cubic perovskite SrNbO3 in #221, (001) in-plane biaxial strain of +1% / DFT-PBEsol / mean atomic volume 13.2 Å^3/atom [experiment: unstrained SrNbO3 (Pnma): volume = 13.07 Å³/atom (diffraction)]
triclinic C12H12N2Se2 in #2 / DSH / calculated Eg^dir 4.374 eV
trigonal Ga1 In1 S1 Te1 in #156 / DFT (LDA) (remark: doubtful: it includes the strain energy of another functional's geometry) / ΔEf -0.40 eV per atom
CrAs in I41md, on the lattice of VAs / DFT-PBEsol / reflectivity R(λ = 589 nm) 43.70 % / RI at 193 nm 1.298 / optical extinction coefficient at a wavelength of 193 nm 2.685
TlRuCrO6 in P-31m / DFT-PBEsol (remark: doubtful) / ΔEf -1.24 eV per atom
cubic mercury chloride HgCl2 in #225 / HSE06+D3 / calculated Eg 1.12 eV [experiment: HgCl2 (Pnma): band gap = 4.4 eV]
Hf2SnSSe5 in P3m1, +1% biaxial strain in the (0001) plane / HSE06+D3 / calculated Eg 1.21 eV
cubic intermetallic CoCu3 in #221 / PET-OMat-S (machine-learned potential) (remark: without LO-TO splitting) / maximum zone-center phonon frequency (no LO-TO splitting) 252 cm-1